At the rev-vdW-DF2 level, a two-dimensional crystal of ZrSnS4 (P2/m) (1L) (remark: doubtful: the gap is so narrow that the bands may be inverted) shows a hole effective mass m_h* harmonically averaged over directions of 0.333 mₑ.
According to PBE+D3(BJ), a two-dimensional crystal of NbWSe4 (C2/m) (2 ML) has a cleavage energy E_cl of 0.63 J/m^2.
According to r2SCAN+rVV10, a two-dimensional crystal of ordered W0.5Mo0.5Se2 (Pmma) (4 ML) (remark: doubtful) has an effective mass of electrons of 0.74 mₑ.
According to DFT (r2SCAN), a cubic boron arsenide(110) slab (5.1 Å thick film) has a work function Φ of 5.70 eV.
At the DFT-PBE level, a tetragonal Heusler FeRh2Sb(100) slab (4.0 Å thick film) shows a density of states within about 0.2 eV of the Fermi energy of 1.171 states/eV per atom, a spin polarization near the Fermi level of -17.09 % and a maximum spin magnetic moment on a single atom of 2.946 μB.
At the PET-OMat-S (machine-learned potential) level, B substituting for C (next to 3 Si and 1 Ta) in TaWSi2C4 (P3m1) (1 in 16) shows a ΔE_sub of 1.16 eV.
According to PET-OMat-S (machine-learned potential), Mo6MnFeAl4 (I4mm) has a mean atomic volume of 14.7 A^3/atom.
According to HSE06@PBE, the (101) surface plane of thallium gallium telluride (TlGaTe2) (I4/mcm) (10.5 Å thick film) has a calculated minimum direct band gap of 1.359 eV.
According to SevenNet-l3i5 (machine-learned potential), TaTi2Ge2Si4 (P2) has a polycrystalline shear modulus in the Voigt-Reuss-Hill approximation of 68.77 GPa, an E_VRH of 178.1 GPa, a highest Γ-point phonon frequency of the simulation cell of 373.4 cm-1 and a ΔE_mix vs. C222 Ta3Ge2Si4 and C222 Ti3Ge2Si4 of -4.901 meV/atom.
According to RPBE, an ordered PbS0.8Se0.2(100) slab (I4/mmm) (8.3 Å thick film) (remark: doubtful: it includes the strain energy of another functional's geometry) has a γ_surf of 0.10 J/m^2.
At the DFT-PBE level, hexagonal BaVSe3 (P6_3/mmc) shows an a-axis length of 7.009 Å, a lattice constant c of 5.987 Å, a density of 5.545 g/cc, a nearest-neighbor distance averaged over all atoms of 2.715 Å and an average bond length from Ba to its 12 closest atoms of 3.558 Å. As measured, it has a = 6.999, c = 5.862 Å (295 K).
According to DFT-PBE, Pt3Ni3Al2 (Pmmm) (under +2.4% of biaxial strain in the (001) plane) has an a-axis length of 3.729 Å, a b-axis length of 3.930 Å and a lattice constant c of 7.377 Å.
According to DFT (LDA), a neutral N vacancy (site 2 of 2) in In6N2As3Sb (P3m1) (36-atom cell, from the pure elements) has an E_f of -0.41 eV.
At the HSE06@PBE level, a two-dimensional crystal of ordered Sb2S1.5Te1.5 (remark: doubtful) shows a conduction band minimum below the vacuum level of 3.98 eV.
At the PBEsol+D3(BJ) level, a neutral gallium antisite on the phosphorus site in cubic gallium phosphide (supercell size: 32 atoms) (remark: doubtful: the moment doesn't fit the electron count, so bands are partly filled on this k-mesh) shows a net spin magnetisation per cell of 0.888 μB and a maximum spin magnetic moment on a single atom of 0.107 μB.
According to PBE+D3(BJ), ordered MoS1.25Te0.25Se0.5 (Pm) has a density of 6.159 g/cc, a nearest-neighbor distance averaged over all atoms of 2.447 Å, an a-axis length of 5.566 Å, a b-axis length of 3.220 Å, a lattice constant c of 12.48 Å and a lattice parameter β (conventional cell) of 90.65 °.
At the r2SCAN+D4 level, BiSbSe2Te (R3m) shows a hole effective mass m_h* harmonically averaged over directions of 0.128 mₑ.
At the DFT (r2SCAN) level, an antimony-on-tin substitution in Cs2SnBrI5 (I4mm) (1 out of 4) (remark: doubtful: the moment doesn't fit the electron count, so bands are partly filled on this k-mesh) shows a net spin magnetisation per cell of 0.750 μB and a maximum spin magnetic moment on a single atom of 0.094 μB.
According to PET-OMAD-S (machine-learned potential), an aluminum-on-silicon substitution in ordered Ge0.875Si0.125 (P3m1) (1 out of 4) has a ΔE_sub of 0.15 eV.
According to DFT-PBE, a TiRuO4(010) slab (Cmmm) (13.3 Å thick film) has a γ_surf of 0.49 J/m^2.
According to DFT-PBEsol, ordered In0.5Ga0.25Al0.25As0.75P0.25 (Cm) has a mean atomic volume of 24.6 A^3/atom.
At the SCAN level, Ca2PbTiO6 (I4/m) (remark: doubtful: it includes the strain energy of another functional's geometry) shows an E_f of -2.65 eV/atom.
At the DFT-PBE level, an ordered Hf0.5Zr0.5O2(110) slab (I4_1/a) (7.1 Å thick film) shows an ionization potential (IP) of 5.87 eV.
According to r2SCAN+rVV10, a sheet of TiAsCl (P3m1) (1 layer) (remark: doubtful) has an ionization potential (IP) of 5.47 eV.
According to DFT (r2SCAN), a neutral Cs vacancy in Cs2HgGeCl6 (Amm2) (30-atom cell) has a density of states within about 0.4 eV of the Fermi energy of 0.095 states/eV per atom.
At the r2SCAN+SOC level, an ordered Hf0.5Zr0.5Si(100) slab (P2_1/c) (12.2 Å thick film) shows a work function Φ of 4.35 eV.
According to DFT (r2SCAN), a Sr4PdPb(100) slab (Pmn2_1) (10.7 Å thick film) (remark: doubtful: it includes the strain energy of another functional's geometry) has a γ_surf of 0.47 J/m^2.
According to HSE06@PBE, In3Al3P5As (P1) has a calculated band gap of 1.97 eV.
According to LAK, a two-dimensional crystal of AlBN2 has a conduction band minimum below the vacuum level of 1.86 eV.
According to DFT (LDA), an indium-on-lithium substitution in LiMg2Ga (Fm-3m) (1 out of 8) has an a-axis length of 6.577 Å, a mean dopant–neighbour distance over the 8 closest atoms of 2.885 Å and a volume change per atom of 2.205 %.
According to PET-MAD-S 1.6 (machine-learned potential), the (001) surface plane of bismuth antimonide (BiSb) (P2/c) (12.8 Å thick film) has a γ_surf of 0.23 J/m^2.
According to r2SCAN+rVV10, a two-dimensional crystal of ordered GeSe0.5Te0.5 (P2_1/m) (1L) has a cleavage energy E_cl of 0.42 J/m^2.